When InN (P63mc) at ambient pressure is measured, the volume is 15.39 Å³/atom (diffraction). DFT-LDA gives cubic InN (at 5 GPa) a volume of 14.8 Å3/atom.